At the a Pourbaix diagram (r2SCAN+rVV10, with tabulated energies of ions and oxides) level, Tm11Sb2Te20 [P2/m] (pH: 7) shows an energy above the Pourbaix hull at pH = 7 and E = 0 V of 0.85 eV atom⁻¹, a fraction of non-O, non-H atoms dissolved or released as gas at pH 7 and 0 V of 33 % and a volume of oxygen-bearing solid decomposition products relative to the original volume at 0 V and pH 7 of 0.0.
According to r2SCAN, Ni3CaBaGe2 [Pmma] has a formation energy of -0.45 eV atom⁻¹.
According to r2SCANh, Ni8CrNb15O48 [P1] has a V/N of 11.0 Å3/atom.
At the the study of adsorption in HSE06 (starting from r2SCAN's structures) level, the (0001) facet of Cd4V3C2 [R-3m] shows a ΔE_O* (HSE06) of 1.81 eV.
According to TASK, Be5Ge2Si3N10 [Pna21] has a theoretical difference between the minimum direct gap and the fundamental gap with the TASK functional of 0.00 eV.
According to HSE06, AlCaCsTe3 [Cmcm] has a theoretical direct gap E_g^dir of 2.01 eV and a theoretical E_g (with SOC) of 1.85 eV.
According to r2SCAN+rVV10, Sn3Na2ON2 [Cm] has a V/N of 19.1 Å3/atom.
According to the RPA on formation and cohesion (on r2SCAN's orbitals), NbThC2 [Pnma] has a formation energy from exact exchange plus RPA correlation (EXX+RPA) of -0.52 eV atom⁻¹.
At the r2SCANh level, Ba2Pa2O7 [Fd-3m] shows a theoretical direct gap E_g^dir of 2.37 eV, a density of 7.25 g/cc and a formation energy ΔE_cp relative to the most competing phases of 51 meV per atom.
At the RPA, on RPBE's structures level, the (110) facet of PtPd3Sb4 [P2/m] (sites: 2) shows a H adsorption energy (RPA) of -0.05 eV, an adsorption energy of CO in the random phase approximation of -0.31 eV and a RPA relative adsorption energy E_ad(H) − E_ad(CO) of 0.25 eV.
According to r2SCAN+rVV10, Ba3Bi2O [Cmcm] has a formation energy of -1.66 eV atom⁻¹.
At the LDA level, ReGe2 [C2/m] shows a V/N of 15.5 Å3/atom.